- rhombohedral MgZnNBr (space group R3m, rhombohedral), at 0.5 GPa: DFT-LDA hole mass (harmonic mean over directions) 0.667 m_e
- orthorhombic V2S5 (vanadium pentasulfide) (space group Cmmm, orthorhombic), started as P2/m: DFT-LDA net magnetic moment 0.10 μB per atom
- orthorhombic MnFe2Pt3Ni6 (space group Pmm2, orthorhombic): DFT (r2SCAN) net magnetic moment 1.33 μB per atom
- rhombohedral GaS (gallium(II) sulfide) (space group R-3m, rhombohedral): DFT-LDA lowest optical phonon at the zone centre (negative if imaginary) 73.03 cm⁻¹
- K2AgSb (space group Cmcm): mBJ theoretical smallest direct gap 2.052 eV
- tetragonal VTaO4 (space group P-4m2, tetragonal), on the lattice of LuTaO4: DFT (PBE) net magnetic moment 0.33 μB per atom
- orthorhombic Pb2ZrHfO6 (space group Amm2, orthorhombic): DFT (PBE) mean electron effective mass 0.31 electron masses
- tetragonal SiSn (space group I-4m2, tetragonal), at 2 GPa: DFT (r2SCAN) volume 21.0 Å³ per atom
- orthorhombic Na2GeO3 (sodium germanate) (space group Cmc21, orthorhombic): DFT (PBE) volume 14.6 Å³ per atom [measured: volume 13.83 Å³/atom (diffraction)]
- MoRhNi2 (space group P3m1): DFT (PBEsol) volume 12.6 Å³ per atom
- Y2TaNbO8 (space group C2), -2.25% biaxial strain in the (100) plane: DFT (PBEsol) lattice constant a 6.939 Å, lattice constant b 10.65 Å, lattice constant c 4.933 Å, density 6.844 g/cm³, mean distance to the nearest neighbour 1.956 Å, shortest distance from O to its first shell of neighbours 1.845 Å
- monoclinic PtNi3GeSi3 (space group Pm, monoclinic), -1% uniaxial strain along [100]: MACE-MPA-0 (machine-learned potential) volume 13.3 Å³ per atom